Calculated properties

C14 ZrMn2
functional: PET-OMat-S (machine-learned potential)
formation energy: -0.2 eV/atom
expt.: formation enthalpy -66.6 kJ/mol (high-temperature drop calorimetry)

Sn7S2Se5 (R-3m)
functional: PBE
formation energy: -0.4 eV/atom

Li2CaCoF7 (Ima2)
functional: PBE+U
formation energy: -3.1 eV/atom

HfGePbO6 (P2)
functional: LAK
remark: doubtful: it includes the strain energy of another functional's geometry
formation energy: -2.0 eV/atom

Zn4S3O (Cm)
functional: MACE-MPA-0 (machine-learned potential)
formation energy: -0.9 eV/atom

Pb2GeGa5 (P3m1)
functional: optB88-vdW
remark: doubtful: it includes the strain energy of another functional's geometry
formation energy: 0.1 eV/atom

Hf3NbS8 (P2/m)
functional: r²SCAN+D3(BJ)
formation energy: -1.7 eV/atom

Ba2HfZrSe6 (P-3m1)
functional: PBE
formation energy: -1.6 eV/atom

PbHgSeTe (R3m)
functional: revTPSS
remark: doubtful: it includes the strain energy of another functional's geometry
formation energy: -0.2 eV/atom

germanium diselenide (Fdd2)
functional: PET-OMAD-S (machine-learned potential)
remark: doubtful: it includes the strain energy of another functional's geometry
formation energy: -0.2 eV/atom
expt.: GeSe2 (phase not stated): formation enthalpy -90 kJ/mol, or -0.311 eV/atom (298 K)

Al6PAs5 (P3m1)
functional: LDA
formation energy: -0.5 eV/atom

InScAl2Sb4 (Pmm2)
functional: revPBE
formation energy: -0.2 eV/atom

LiAgF2 (P6_3/mmc)
functional: PBEsol
formation energy: -1.9 eV/atom

ordered W0.25Mo0.75N (P-6m2)
functional: LDA
formation energy: -0.8 eV/atom

MgBi2O5 (Cmcm)
functional: PW91
formation energy: -1.3 eV/atom

RbOs2S6 (Fd-3m)
functional: PBE
formation energy: -0.1 eV/atom

Co3Ni3Cd2C2 (P4mm)
functional: LDA
formation energy: 0.0 eV/atom

ordered In0.5Ga1.5O3 (R-3), R-3 site ordering, fraction of unlike pairs = 12%
functional: LDA
remark: doubtful: it includes the strain energy of another functional's geometry
formation energy: -2.1 eV/atom

Na2YTe2F (Cmmm)
functional: WC
formation energy: -1.7 eV/atom

Nb3Co4Si7 (Cmcm)
functional: PBE
formation energy: -0.3 eV/atom

TiBrCl (P4/nmm)
functional: PBE
formation energy: -1.0 eV/atom

tantalum pentoxide (Cmmm)
functional: r2SCAN
formation energy: -3.1 eV/atom
expt.: Ta2O5 (β): formation enthalpy -489 kcal/mol (powder, 298.15 K, combustion bomb calorimetry)

Ru6MoSi6 (P6/mmm)
functional: PBE
formation energy: -0.2 eV/atom

Cr4VN5 (R-3m)
functional: PET-OMat-S (machine-learned potential)
formation energy: -0.6 eV/atom